Computed values

Compound & Symmetry & System & experiment & Method & Remark & Result \\
\hline
cotunnite-type SnCl2 & Pnma & started as P21/c & density = 3.951 g/cm³, a = 7.793, b = 4.43, c = 9.207 Å (diffraction, on the paper's own axes) & r2SCAN+rVV10 & - & mass per unit volume 4.029 g/cm^3; mean nearest-neighbour distance 2.680 angstrom; a-axis length 7.800 angstrom; lattice parameter b 4.326 angstrom; lattice constant c 9.264 angstrom; shortest Sn–X distance (X any atom) 2.644 angstrom \\
La2PdSb2 & P63/mmc & at 1.5 GPa & - & PET-OMat-S (machine-learned potential) & - & cell volume per atom 28.8 Å³ per atom \\
C12H14N4O6Cd & P-1 & - & - & r2SCAN+D3(BJ) & - & CBM effective mass 1.77 m0 \\
PbO2 & I4_1/amd & - & PbO2 (P42/mnm): formation enthalpy = -276.65 kJ/mol, or -0.95576 eV/atom (298 K) & MACE-MPA-0 (machine-learned potential) & - & E_form -0.94 eV/atom \\
CoCuAl & I4mm & - & - & RPA@PBEsol & doubtful: it includes the strain energy of another functional's geometry & E_form -0.14 eV/atom \\
CTe2 & Pnma & - & - & rVV10 & - & cell volume per atom 33.5 Å³ per atom \\
KGaPbS4 & I-4 & lattice parameters set to KGaSnS4 values & - & r2SCAN meta-GGA & - & mh* (harmonic average over directions) 1.455 m0; Hill shear modulus 9.31 GPa; Young's modulus (Voigt–Reuss–Hill average) 24.40 GPa; elastic stiffness coefficient c11 44.75 GPa; elastic stiffness coefficient c12 14.22 GPa \\
Ru9Al & P-6m2 & -0.5% (11-20) biaxial strain & - & r2SCAN meta-GGA & - & a-axis length 2.716 angstrom; lattice constant c 21.03 angstrom; mass per unit volume 11.53 g/cm^3; mean nearest-neighbour distance 2.619 angstrom; distance from aluminum to the closest atom in its first coordination shell 2.600 angstrom; d_max from Al to its first coordination shell 2.733 angstrom \\
PtPd3Ni2Si3 & Amm2 & - & - & r2SCAN meta-GGA & - & d_max from Pd to its first coordination shell 2.890 angstrom \\
Ag2AlGaS4 & I-42m & - & - & MVS & - & CBM effective mass 0.26 m0 \\
ordered Ge0.375Sn0.375Si0.25 & Cm & +1% (001) biaxial strain & - & HSE06 hybrid DFT & - & cell volume per atom 26.5 Å³ per atom \\
Pb4SSe2Te & F222 & +3% (110) biaxial strain, out-of-plane dimension fixed & - & GFN1-xTB (tight binding) & - & strain energy Es 32.30 meV per atom; avg. in-plane stress (+ = tension) 6.061 GPa \\
C8H20Cu2I2N4S4 & P-1 & +1.5% (010) biaxial strain & - & r2SCAN+D3(BJ)-ATM & - & calculated direct gap Eg,dir 2.240 eV \\
LaCoIn6 & P4/mmm & - & - & PET-OMat-S (machine-learned potential) & - & E_form -0.16 eV/atom \\
C7H6ClN3O4S2 & P1 & +1% biaxial strain in the (001) plane & - & HSE06+D3 & - & d_max from O to its first coordination shell 1.425 angstrom \\
Nb4Mn3Fe & Pmmm & -0.8% (010) biaxial strain & - & r2SCAN meta-GGA & - & magnetic moment 0.15 μB/atom \\
Pt3CuSn6 & R-3m & - & - & PET-OMat-S (machine-learned potential) & - & Hill shear modulus 24.71 GPa; Young's modulus (Voigt–Reuss–Hill average) 67.77 GPa; elastic stiffness coefficient c11 112.9 GPa; elastic stiffness coefficient c12 74.13 GPa; elastic stiffness coefficient c13 68.85 GPa; elastic stiffness coefficient c33 142.2 GPa \\
In3AlP2Sb2 & P3m1 & - & - & B3PW91 & - & calculated band gap Eg 0.57 eV \\
La4BiS7 & P-4m2 & at 3 GPa & - & HSE06 hybrid DFT & - & density of states within about 0.4 eV of the Fermi energy 0.171 states/eV per atom \\
A15 V3Sn & - & - & - & DFT-LDA & - & density of states within about 0.2 eV of the Fermi energy 1.664 states/eV per atom \\
Nb10Si7 & P-31m & - & - & r2SCAN+SOC & - & density of states within about 0.4 eV of the Fermi energy 0.454 states/eV per atom \\
IrCo2 & P-3m1 & +2.4% (0001) biaxial strain & - & DFT (PBEsol) & - & cell volume per atom 12.4 Å³ per atom \\
Cr5Fe & Cmmm & - & - & r2SCAN meta-GGA & doubtful & calculated band gap Eg 0.00 eV \\
C5H3I2N & Fmm2 & ε = +1.5% along [100], all other strain components zero & - & HSE06+D3 & - & calculated direct gap Eg,dir 4.551 eV; strain energy Es -0.001 meV per atom; uniaxial stress (tension positive) 0.163 GPa \\